DFT results

compound	space group	case	method	remark	mean atomic volume [Å³ per atom]	experiment
hexagonal CeZnIn	P63/mmc, No. 194	+2.25% biaxial strain in the (11-20) plane	DFT-HSE06	doubtful	25.1	-
Co2Ag2Cu3	I4mm	-	PET-OMat-S (machine-learned potential)	-	13.3	-
orthorhombic Ga5InN6	Pmm2, No. 25	-	GFN1-xTB (tight binding)	-	13.5	-
W2Co2NiRh	C2	+0.8% biaxial strain in the (001) plane	DFT-HSE06	-	12.6	-
orthorhombic VNiSi	Pnma, No. 62	-2.4% uniaxial strain along [001]	MACE-MPA-0 (machine-learned potential)	-	12.1	-
rhombohedral WPtNi2Al4	R3m, No. 160	+1.5% uniaxial strain along [11-20]	r2SCAN+rVV10	-	13.3	-
V11Co	Immm	-2.4% uniaxial strain along [001]	DFT-HSE06	-	12.6	-
Ga5N4P	I-4m2	-	vdW-DF2	-	14.2	-
Li2CaNb2O7	I4/mmm	-	DFT-PBEsol	-	11.5	-
triclinic C17H15NO4	P1, No. 1	at 4.5 GPa	PET-OMat-S+D3(BJ) (machine-learned potential)	-	7.8	C17H15NO4 (P1) at ambient pressure: volume = 10.02 Å³/atom (293 K, diffraction)
orthorhombic Fe2MnNi5	Pmmm, No. 47	-	SevenNet-0 (machine-learned potential)	-	11.2	-
rhombohedral NaHgF3	R3c, No. 161	-	vdW-DF3-opt2	-	15.0	-
cubic TaPt2	Fd-3m, No. 227	-	MACE-MPA-0 (machine-learned potential)	-	16.4	TaPt2 (Cmcm): volume = 15.90 Å³/atom (diffraction)
Hf2NbMo3	R-3m	-1% biaxial strain in the (0001) plane	DFT-HSE06	-	18.0	-
USb2	P4/nmm	-	PET-OMat-S (machine-learned potential)	not the ground state	27.0	volume = 26.59 Å³/atom (diffraction)
tetragonal Mn4Si7	P-4c2, No. 116	+0.8% uniaxial strain along [001]	DFT-PBEsol	-	11.7	unstrained Mn4Si7 (P-4c2): volume = 12.12 Å³/atom (diffraction)